DFT results

orthorhombic SiS$_2$ [No. 72], ε_[010] = -2.25%, uniaxial | PBE+D3(BJ) | volume 24 A^3/atom [lab value: unstrained SiS2 (Ibam): volume = 24.65 Å³/atom (diffraction)]
PbCaSn$_2$O$_6$ [No. 123], at 8 gigapascals | r2SCAN | calculated E$_g$ 3.1 eV
NaYAsBr [No. 160], +1% equibiaxial strain in (0001) | PBE | volume 28 A^3/atom
ScYAl$_2$O$_6$ [No. 123] | TPSS | m$_h$* (harmonic average over directions) 0.704 m0
W2Mo [P-3m1], +1.5% biaxial strain in the (0001) plane | PBEsol | unit cell dimension a 4.520 Å | lattice constant c 2.694 Å | ρ 16.15 g/cm^3 | mean distance to the closest neighbouring atom 2.694 Å | distance from tungsten to the closest atom in its first coordination shell 2.694 Å | longest W–neighbour distance in the first coordination sphere 2.764 Å
CdI$_2$, 2D sheet, in-plane strain: +1%, biaxial | MACE-MPA-0 (machine-learned potential) | strain energy E$_s$ 0.951 meV atom⁻¹ | mean in-plane 2D stress (positive = tensile) 0.273 N/m
Mo4Se3Te5 [Pm], +2% uniaxial strain along [010] | rVV10 | volume 25 A^3/atom
AlInO$_3$ [No. 167] | SCAN | calculated minimum direct energy gap 2.736 eV
InAg$_3$O$_2$ [No. 166] | PBE | E$_f$ -0.2 eV per atom
SnSi$_5$C$_6$ [No. 5], at 10 gigapascals | HSE06@PBE | calculated minimum direct energy gap 2.352 eV
rock-salt CdS, input structure: Pmmn, No. 59 | rSCAN (remark: doubtful: it includes the strain energy of another functional's geometry) | E − E$_{ZB}$ 90.20 meV atom⁻¹
Cd$_3$HgS$_3$Se [No. 6] | GLLB-SC | m$_h$* (harmonic average over directions) 0.295 m0
RbO$_3$ [No. 140], in the KO$_3$ lattice | PBE (remark: doubtful: the average over energy may be far from the value at the Fermi level itself, and can even change the other way) | density of states within about 0.4 eV of the Fermi energy 0.662 states/eV per atom
SnSiGe$_2$ [No. 160], ε_[0001] = -1.2%, uniaxial | PBEsol | unit cell dimension a 4.127 Å | lattice constant c 40.06 Å | ρ 4.924 g/cm^3 | mean distance to the closest neighbouring atom 2.468 Å | distance from tin to the closest atom in its first coordination shell 2.571 Å | longest Sn–neighbour distance in the first coordination sphere 2.631 Å
Ge$_7$C [No. 156], strained +1.5% in shear between [0001] and [1$\bar{1}$00] | GFN1-xTB (tight binding) | density of states within about 0.4 eV of the Fermi energy 0.156 states/eV per atom | strain energy E$_s$ 0.424 meV atom⁻¹ | shear stress τ 0.441 GPa
SnSi$_2$GeO$_8$ [No. 5], ε_[010] = +1.2%, uniaxial | PBEsol | volume 15 A^3/atom
C14 TaCo2 [P63/mmc], spins ferromagnetic | PBE | density of states within about 0.4 eV of the Fermi energy 1.433 states/eV per atom | spin polarization around the Fermi energy -8.15 % | largest single-site spin moment (m$_{max}$) 0.627 Bohr magnetons
BaSrHfZrO$_6$ [No. 47], in the BaCaHfZrO$_6$ lattice | PBEsol | calculated minimum direct energy gap 3.450 eV
MgCdHg$_2$Te$_4$ [No. 25] | r2SCAN | CBM effective mass 0.06 m0
In$_6$PAs$_2$Sb$_3$ [No. 8] | r²SCAN+rVV10 | density of states within about 0.4 eV of the Fermi energy 0.397 states/eV per atom
Mo3ReS6Se2 [Cm] | r²SCAN+D3(BJ) | density of states within about 0.4 eV of the Fermi energy 0.258 states/eV per atom
ScTiN$_2$ [No. 123], at 10 gigapascals | r2SCAN | density of states within about 0.2 eV of the Fermi energy 0.272 states/eV per atom | average v$_F$ 6.863 10⁵ m/s
SnSi$_3$C$_2$Ge$_2$ [No. 8], +1% equibiaxial strain in (001) | GFN1-xTB (tight binding) | volume 17 A^3/atom
Mo$_4$SSe$_7$ [No. 6], (001) in-plane biaxial strain of +1.5%, no out-of-plane cell relaxation | HSE06@PBE | calculated minimum direct energy gap 1.583 eV
InBPSb [No. 160] | PBE+D3(BJ) | m$_h$* (harmonic average over directions) 0.131 m0
ZrSSe [No. 10] | r²SCAN+D3(BJ) | ρ 4.625 g/cm^3 | mean distance to the closest neighbouring atom 2.605 Å | unit cell dimension a 6.045 Å | cell length b 3.726 Å | lattice constant c 6.449 Å | cell angle beta (conventional cell) 91.13 °
CdZnF4, sheet | PW91 | calculated E$_g$ 4.0 eV
LiScAuSn [No. 216] | PBEsol | E$_f$ -0.6 eV per atom
Ti$_2$W$_5$ [No. 69], ε_[100] = -1%, uniaxial | BLYP | calculated E$_g$ 0.0 eV
cubic PbHfO3 [Pm-3m] | r2SCAN | volume 14 A^3/atom [lab value: PbHfO3 (Pbam): volume = 13.97 Å³/atom (diffraction)]
ZnCd$_3$Te$_4$ [No. 215], ε_[110] = -1.2%, uniaxial | MACE-MPA-0 (machine-learned potential) (remark: without LO-TO splitting) | highest phonon wavenumber at q = 0 (without LO–TO splitting) 150 cm^-1
TiTaNb$_2$Co$_4$ [No. 38], in the TiTaNb$_2$Ru$_4$ lattice | PBEsol | total magnetic moment per atom 0.2 μ_B/atom